Computed values

the NiPdSi2 (001) surface [#11] (11.7 Å film) was studied in PBEsol, where its surface energy equals 1.94 J/m².

Within PBE, the InSb-I (110) surface (7.0 Å film) is found to have an electron affinity of 4.26 eV. As measured, it has an electron affinity of 4.59 eV (single crystal, (110) face, photoelectric threshold minus gap).

Within PBEsol, the ordered W0.5Mo0.5 (010) surface [#65] (8.9 Å film) is found to have a mean distance to the nearest neighbour of 2.660 Å, a distance between the film's outermost nuclei of 6.542 Å and a shortest distance between two atoms of 2.652 Å.

An Al-on-Ge substitution (site 1 of 3) in SnGe3Si2N8 [#6] (1 in 6) was studied in PBEsol+U (remark: doubtful: the moment doesn't fit the electron count, so bands are partly filled on this k-mesh), where its net spin moment of the cell equals 0.638 μB and its largest spin moment on one atom equals 0.178 μB.

the ordered Sn0.5Si0.5O2 (110) surface [#20] (5.1 Å film) was studied in PBE+D3, where its ionization energy equals 8.48 eV.

Within HSE03, the zinc-blende CuI (110) surface (6.3 Å film) is found to have an electron affinity of 3.80 eV. In experiments on CuI (F-43m), the electron affinity is 3 eV.

As2Se3 [#14] was studied in PBE+D3(BJ), where its lattice constant a equals 4.067 Å, its lattice constant b equals 9.697 Å, its lattice constant c equals 12.83 Å, its density equals 5.338 g/cm³, its mean distance to the nearest neighbour equals 2.442 Å and its β of the conventional cell equals 108.0 °. As measured, it has a = 4.3, b = 9.94, c = 12.906 Å (X-ray diffraction, on the paper's own axes) and a density of 4.85 g/cm³ (monoclinic, single crystal, 293 K).

The (11-20) surface of Zn2SSe [R3m] (5.8 Å film) was studied in HSE06@PBE, where its calculated band gap equals 3.16 eV.